First-principles data

| Compound | Symmetry | Case | lab value | Functional | Remark | Result |
|---|---|---|---|---|---|---|
| GeBi₂Sb₂Se₇ | No. 156 | - | - | r²SCAN | - | theoretical smallest direct gap 0.275 eV |
| CdZnW₂O₈ | No. 3 | (001) biaxial strain, ε∥ = -3%, ε⊥ = 0 | - | vdW-DF-cx | - | electron effective mass 2.30 m_e |
| BaMnSb2 | I4/mmm | -2.4% biaxial strain in the (001) plane | - | MACE-MPA-0 (machine-learned potential) | not the ground state | strain energy Es 7.180 meV/atom; mean biaxial stress (tension positive) -1.599 GPa |
| In2AlP2Sb | P3m1 | - | - | PET-OMAD-S (machine-learned potential) | - | formation energy per atom -0.2 eV atom⁻¹ |
| In2GaAs3 | I-4m2 | -1.6% biaxial strain in the (001) plane | - | PET-OMat-S (machine-learned potential) | - | strain energy Es 3.456 meV/atom; mean biaxial stress (tension positive) -1.269 GPa |
| L12 Ni₃Fe | - | biaxial ε∥ = +0.8%, (110) plane | unstrained Ni3Fe (Pm-3m): volume 11.14 Å³/atom (diffraction) | SevenNet-l3i5 (machine-learned potential) | - | average volume per atom 11 Å^3/atom |
| ZrMo2SnS8 | P2 | - | - | rev-vdW-DF2 | - | density of electronic states g(E) within roughly 0.4 eV on either side of the Fermi level 0.533 states/eV per atom |
| LuAg₂In | No. 225 | - | - | PBE | - | average volume per atom 21 Å^3/atom |